- In5GaSe6, sheet: PBE+D3(BJ) (remark: doubtful) electron affinity 4.18 eV
- GaAl2AsSb2 (No. 6), neutral As monovacancy (next to 2 Al and 2 Ga), supercell of 24 atoms: SCAN (remark: doubtful: the moment doesn't fit the electron count, so bands are partly filled on this k-mesh) net spin moment of the cell 0.781 μB, largest spin moment on one atom 0.091 μB
- ZrSnSe4 (No. 10), Se-site Te (next to 2 Sn and 1 Zr), 1 out of 16: PBE+D3(BJ) density of states within about 0.4 eV of the Fermi level 0.268 states/eV per atom
- WSeTe, Bi substituting for W in a sheet, 1 in 12: r²SCAN net spin moment of the cell 1 μB, largest spin moment on one atom 0.270 μB
- BiSbSe2Te (No. 160), ultrathin sheet, number of layers: 1: r2SCAN+D4 calculated band gap 1.20 eV; vs experiment: bulk BiSbSe2Te (phase not stated): band gap 0.3 eV (single crystal, approximate, bulk gap of topological insulator)
- tetragonal rutile vanadium(IV) oxide, (100) surface, 4.5 Å thick film: GGA-PBEsol density of states within about 0.2 eV of the Fermi level 0.392 states/eV per atom, spin polarisation near the Fermi level 97.47 %, largest spin moment on one atom 0.764 μB
- Ga3SbS4 (No. 139), Sb-site Sn, 1 out of 4: LAK (remark: doubtful: it includes the strain energy of another functional's geometry) substitution energy -0.65 eV
- perovskite lanthanum scandium oxide, (001) surface, 11.3 Å thick film: GGA-PBEsol calculated band gap 3.63 eV; vs experiment: bulk LaScO3 (Pnma): band gap 6.0 eV (onset of optical conductivity)
- 4H-gallium monoselenide, ultrathin sheet, 3L: MACE-MPA-0+D3(BJ) (machine-learned potential) cleavage energy 0.34 J/m²
- YFeCoB2 (No. 119): GGA-PBEsol density 6.401 g/cm³, mean distance to the nearest neighbour 2.159 Å, mean distance from Co to its 4 nearest neighbours 1.973 Å, mean distance from Fe to its 4 nearest neighbours 1.973 Å
- Y2Sc3N5 (No. 139), N-site O (next to 6 Sc), 20% O doping: GGA-PBE (remark: doubtful) net spin moment of the cell 0.078 μB, largest spin moment on one atom 0.032 μB
- MoGeSi (No. 107), (110) surface, 4.6 Å thick film: GGA-PBE work function 4.24 eV